DFT results

cesium potassium platinum selenide (CsKPt3Se4) in Fmm2, #42 | SevenNet-l3i5 (machine-learned potential) | volume per atom: 31 Å^3/atom
AlB2GaN4 in Amm2, #38, +0.8% biaxial strain in the (001) plane | GGA-PBEsol | volume per atom: 8 Å^3/atom
ferroelectric LiNbO3 in R3c, #161 | AM05 | volume per atom: 11 Å^3/atom [measured: volume = 10.62 Å³/atom (293 K, diffraction)]
Cu2HgSe3SnTe in Cm, #8 | HISS | volume per atom: 26 Å^3/atom